{"formula": "ordered Mg₀.₅Cd₀.₂₅Zn₀.₂₅O", "sg": "P3m1", "case": "+2.4% equibiaxial strain in (0001), other strain components zero", "xc": "DFT (r2SCAN)", "minimum optical phonon frequency ω_min at the Γ point (imaginary modes negative) [cm-1]": 57.62}
{"formula": "Pt-Pb compound Pt₂Pb₃", "sg": "P3̄m1", "xc": "AM05", "minimum optical phonon frequency ω_min at the Γ point (imaginary modes negative) [cm-1]": 48.89}
{"formula": "ordered CaCuAs₀.₅Sb₀.₅", "sg": "Ama2", "xc": "DFT-PBEsol", "formation enthalpy [eV atom⁻¹]": -0.74}
{"formula": "UBi2", "sg": "P4/nmm", "xc": "PBEsol+SOC", "remark": "not the ground state", "net spin moment [μ_B/atom]": 0.52}
{"formula": "SnSSe", "sg": "Ima2", "case": "Ima2 ordering, 57% unlike pairs", "xc": "DFT (LDA)", "volume [A^3/atom]": 29.1}
{"formula": "NaAs3O4I2", "sg": "Amm2", "case": "at 4 GPa", "xc": "PBEsol+D3(BJ)", "directionally averaged hole effective mass (harmonic mean) [m_0]": 0.514}
{"formula": "stannite Cu₂ZnSiS₄", "sg": "I4̄2m", "case": "biaxially strained by -0.8% in the (110) plane", "xc": "hybrid DFT (HSE06)", "volume [A^3/atom]": 18.2, "experiment": "unstrained Cu2ZnSiS4 (Pmn21): volume 18.26 Å³/atom (296 K, diffraction)"}
{"formula": "CdBH₅", "sg": "C2/c", "case": "biaxially strained by -1.5% in the (001) plane", "xc": "GLLB-SC", "directionally averaged hole effective mass (harmonic mean) [m_0]": 1.113}
{"formula": "tetrabasic lead sulfate (Pb₅SO₈)", "xc": "GW (G₀W₀@PBE)", "computed lowest direct band-gap energy E_dir [eV]": 3.133}
{"formula": "HfZr₂Pt₄As₄ (hafnium zirconium platinum arsenide)", "sg": "Pm", "xc": "DFT-PBEsol", "volume [A^3/atom]": 17.8}
{"formula": "VCoNiSi₃ (vanadium cobalt nickel silicide)", "sg": "R3m", "case": "uniaxial ε_[11̄00] = +2.25%, ε⊥ = 0", "xc": "DFT (r2SCAN)", "median ħω of optical transitions [eV]": 2.529, "elastic strain energy [meV per atom]": 6.810, "applied uniaxial stress (σ > 0 for tension) [GPa]": 7.359}
{"formula": "Hf-Zr-In compound HfZr₄In", "sg": "Cmmm", "xc": "rev-vdW-DF2", "DOS within ~0.2 eV of EF [states/eV per atom]": 1.132}
{"formula": "RbScTe₂ (rubidium scandium telluride)", "sg": "P6₃/mmc", "xc": "hybrid DFT (HSE06)", "computed bandgap energy [eV]": 1.66}
{"formula": "LaAuS₂ (lanthanum gold sulfide)", "sg": "Pc", "xc": "DFT-PBEsol", "formation enthalpy [eV atom⁻¹]": -1.33}
{"formula": "Ag3AsS4", "sg": "Pmn21", "case": "+1% biaxial strain in the (100) plane", "xc": "DFT (r2SCAN)", "computed lowest direct band-gap energy E_dir [eV]": 0.806}
{"formula": "Zr-Co compound ZrCo₅", "sg": "F4̄3m", "case": "uniaxial ε_[111] = -3.6%, ε⊥ = 0", "xc": "DFT (LDA)", "DOS within ~0.2 eV of EF [states/eV per atom]": 1.425, "near-EF spin polarization [%]": -61.26, "maximum atom-resolved spin moment [Bohr magnetons]": 1.610, "magnetocrystalline anisotropy energy (positive for an easy axis) [meV per atom]": -0.030, "E_MCA/V (easy axis positive) [MJ/m³]": -0.428, "orbital magnetic moment of the most magnetic element [Bohr magnetons]": 0.067}
{"formula": "CuGa₂PSe₂", "sg": "I4̄m2", "xc": "DFT (r2SCAN)", "volume [A^3/atom]": 21.3}
{"formula": "Zr4Pd4In2BiSb", "sg": "I-4", "case": "+1.5% biaxial strain in the (001) plane, other dimensions held", "xc": "hybrid DFT (HSE06)", "average nearest-neighbor distance [angstrom]": 2.759, "smallest first-neighbour distance of bismuth [angstrom]": 2.807, "d_max from Bi to its first coordination shell [angstrom]": 2.807}
{"formula": "TaAs (tantalum arsenide)", "sg": "I4₁md", "case": "uniaxial [100] strain of -2%", "xc": "PET-OMat-S (machine-learned potential)", "elastic strain energy [meV per atom]": 3.900, "applied uniaxial stress (σ > 0 for tension) [GPa]": -3.615}
{"formula": "Ba₃ZrTi₂O₉ (barium zirconium titanium oxide)", "sg": "Amm2", "xc": "DFT (r2SCAN)", "computed lowest direct band-gap energy E_dir [eV]": 2.611}
{"formula": "ordered Cs₀.₇₅K₀.₂₅O₂", "sg": "C2", "xc": "DFT (r2SCAN)", "minimum optical phonon frequency ω_min at the Γ point (imaginary modes negative) [cm-1]": 51.43}
{"formula": "C₅H₄O₃", "sg": "P2₁/c", "xc": "r2SCAN+D4", "remark": "doubtful", "directionally averaged hole effective mass (harmonic mean) [m_0]": 9.110}
{"formula": "C38H52N2O2", "sg": "P-1", "xc": "HSE06+D3", "volume [A^3/atom]": 8.5}
{"formula": "Ta6O", "sg": "C2/m", "case": "at 3 GPa", "xc": "DFT (r2SCAN)", "d_max from O to its first coordination shell [angstrom]": 2.319, "ΔV/V0 [%]": -1.327}
{"formula": "NbSn₂S₂Se₄", "sg": "P3m1", "case": "biaxially strained by +2.4% in the (0001) plane", "xc": "r2SCAN+D3(BJ)", "DOS within ~0.2 eV of EF [states/eV per atom]": 0.576, "⟨σ∥⟩ (tension positive) [GPa]": 3.035}
{"formula": "BaCaLi2Bi4", "sg": "Imma", "xc": "DFT-PBEsol", "computed bandgap energy [eV]": 0.00}
{"formula": "Au₃BiS₄ (gold bismuth sulfide)", "sg": "C2/m", "xc": "DFT (r2SCAN)", "DOS within ~0.2 eV of EF [states/eV per atom]": 0.162}
{"formula": "W₂MoSe₆ (tungsten molybdenum selenide)", "sg": "P6̄m2", "case": "P = 2 GPa", "xc": "HSE06+D3", "conduction-band effective mass [m_0]": 0.48}
{"formula": "CO₂-I", "xc": "SCAN0", "computed bandgap energy [eV]": 9.79}
{"formula": "Hf-Mn-Co-Sn compound HfMnCoSn", "sg": "F4̄3m", "xc": "DFT-PBEsol", "c44 [GPa]": 103.2, "Hill-averaged Poisson ratio": 0.270, "speed of sound (longitudinal, polycrystalline) [km/s]": 5.280, "transverse wave speed cT in a polycrystalline solid [km/s]": 2.966, "Debye temperature ΘD from the average sound velocity [K]": 401.9}
{"formula": "Nb₂WVS₈ (niobium tungsten vanadium sulfide)", "sg": "Pmm2", "xc": "rVV10", "volume [A^3/atom]": 19.3}
{"formula": "Zr3VTa6Si8", "sg": "P1", "xc": "DFT-PBEsol", "net spin moment [μ_B/atom]": 0.02}